Simulation summary

At the SCAN level, hafnium dioxide [P42/nmc, no. 137] shows a calculated direct band gap of 5.361 eV. Measurements on HfO2 (phase not stated) find a smallest direct gap of 5.9 eV.
According to DFT (PBE), La2Mn7As4 [Pmn21] has a mean atomic volume of 16.7 Å³/atom.
According to PW91, aluminium nitride [F-43m, no. 216] (+2.4% uniaxial strain parallel to [111]) has a strain energy per atom of 7.768 meV/atom and an applied uniaxial stress (σ > 0 for tension) of 9.631 GPa.
According to HSE06+D3(BJ)-ATM, YLuO3 [R-3c] has a calculated bandgap energy of 4.92 eV.
At the DFT (PBE) level, Ir11Ni [P-6m2] shows a density of states within about 0.4 eV of the Fermi energy of 1.312 states/eV per atom.
According to DFT (PBEsol), Ba3N [P63/mcm] has a density of states within about 0.2 eV of the Fermi energy of 0.767 states/eV per atom.
According to DFT (PBEsol), Fe4 Ni3 [Immm, no. 71] (-3.6% (001) biaxial strain) has a density of states within about 0.2 eV of the Fermi energy of 0.840 states/eV per atom, a spin polarization P close to the Fermi level of -19.42 %, a maximum local spin moment of 2.406 μB, a strain energy per atom of 40.37 meV/atom and a mean in-plane stress σ∥ (positive = tensile) of -16.66 GPa.
According to PBE+SOC, Hg1 K2 O2 [I4/mmm, no. 139] (+0.5% uniaxial strain parallel to [110]) has a mean atomic volume of 21.2 Å³/atom. When unstrained Hg1 K2 O2 (I4/mmm) is measured, the volume is 21.42 Å³/atom (diffraction).
At the DFT (PBE) level, BaSnTi2O6 [P4/mmm] (remark: doubtful) shows a mh* (harmonic average over directions) of 0.858 m_e.
At the MACE-MPA-0 (machine-learned potential) level, Ca2 Ge2 Mg1 Pb1 [P-4m2, no. 115] (remark: without LO-TO splitting) shows a highest-frequency Γ mode without LO–TO splitting of 228 1/cm.
According to SevenNet-0 (machine-learned potential), Co1 Fe2 Ni4 Pt1 [Pmmm, no. 47] has a mean atomic volume of 11.7 Å³/atom.
At the r2SCAN+rVV10 level, Cr1 Li1 O6 Si2 [C2/c, no. 15] (without spin polarization) shows an energy relative to the FM-initialized state of 2581 meV per Cr atom.
According to DFT (r2SCAN), tin antimonide [P6/mmm, no. 191] (P = 3 GPa) has a mean atomic volume of 26.8 Å³/atom. In experiments on SnSb (Fm-3m) at ambient pressure, the volume is 28.79 Å³/atom (diffraction).
According to DFT (PBE), Hg1 Mg3 O4 [Cmmm, no. 65] (-0.75% (100) biaxial strain) has a lattice parameter a of 6.404 Å, a lattice parameter b of 8.836 Å, a cell parameter along the c axis of 3.114 Å, a crystallographic density Dx of 6.360 g/cm3, a mean nearest-neighbour (NN) spacing of 2.151 Å and a d_min(O–first shell) of 2.084 Å.
According to DFT (LDA), α-chromium metal (remark: doubtful) has a stiffness matrix element C44 of 102.1 GPa, a polycrystalline Poisson's ratio ν (Hill average) of 0.313, a vL (polycrystal) of 7.859 km/s, a transverse wave speed cT in a polycrystalline solid of 4.103 km/s and a θD from the mean sound velocity of 617.9 K. In experiments on it, the C44 is 99 GPa (bcc, 298 K), the Poisson's ratio is 0.21 (293 K), the longitudinal speed of sound is 6608 m/s (293 K), the transverse speed of sound is 3.992 km/s (298 K, quasi-isotropic) and the Debye temperature is 630 K (compiled low-temperature limit).
According to DFT (PBEsol), an ultrathin sheet of Hf1 Se4 Sn1 (under an in-plane biaxial strain of +0.5%) has a strain energy per atom of 0.423 meV/atom and a mean normal membrane stress (tension positive) of 0.388 N/m.